DFT results

Crystal; Symmetry; Case; Functional; Remark; V/N [Å³/atom]; experimental value
In4Al3P6Sb; R3m; -; PET-OMat-S (machine-learned potential); -; 25; -
BaLaFeNbO6; Cm; -; r2SCAN meta-GGA; -; 13; -
trigonal Ge2Bi2Te5; -; -2.4% biaxial strain in the (0001) plane; DFT-LDA; -; 29; -
TlGaSSe; P3m1; -; PET-OMat-S+D3(BJ) (machine-learned potential); -; 25; -
Ba6Bi3O2; I4/mmm; -; GGA-PBEsol; -; 35; -
C5FeO5; C2/c; at 2 GPa; r2SCAN+D3(BJ); -; 13; C5FeO5 (C2/c) at ambient pressure: volume = 16.01 Å³/atom (diffraction)
Ag7In; Fm-3m; -; MS1; -; 18; -
TaNb2MoCo8; P3m1; -; PET-OMat-S (machine-learned potential); -; 13; -
Bi2Te3; P-3m1; -1% biaxial strain in the (0001) plane; GFN1-xTB (tight binding); -; 30; unstrained Bi2Te3 (R-3m): volume = 33.95 Å³/atom (diffraction)
V6Cu3Ag; Amm2; +2% biaxial strain in the (100) plane; SevenNet-0 (machine-learned potential); doubtful: it relaxed to a cell whose proportions differ from the given one's by over 8%; 14; -
TaMoN2; P-3m1; -; GGA-PBEsol; -; 10; -
InGa6N7; R3m; -0.5% uniaxial strain along [1-100]; r2SCAN meta-GGA; -; 12; -
NpS2; P4/nmm; -; GGA-PBEsol; -; 18; -
Zr2Nb2Cr6CoNi; P2/m; -; GGA-PBEsol; -; 14; -
SiBi4Te7; P-3m1; at 8 GPa; GFN1-xTB (tight binding); -; 26; -
MoCo6Ti5; Cmmm; -; r2SCAN+rVV10; -; 13; -
Zr2FeSi2; C2/m; -0.5% uniaxial strain along [001]; PET-OMat-S (machine-learned potential); -; 16; -
Ni9AuSb2; P4/mmm; -; GGA-PBEsol; -; 12; -
Cd2NF; I4_1/amd; -; GGA-PBEsol; -; 15; -
Cd4HgZnSe6; P3m1; -; SG4; -; 27; -
anticotunnite Li2O; -; +1.5% uniaxial strain along [001]; r2SCAN meta-GGA; -; 8; unstrained Li2O (Fm-3m): volume = 8.18 Å³/atom (diffraction)
Bi4In4Se8TeS3; Pm; -; PET-MAD-S 1.6+D3(BJ) (machine-learned potential); -; 27; -
Ni4Cu3; I4/mmm; +0.75% biaxial strain in the (001) plane; r2SCAN meta-GGA; -; 11; -
TaCu3; Fm-3m; -; PET-OMAD-S (machine-learned potential); -; 13; -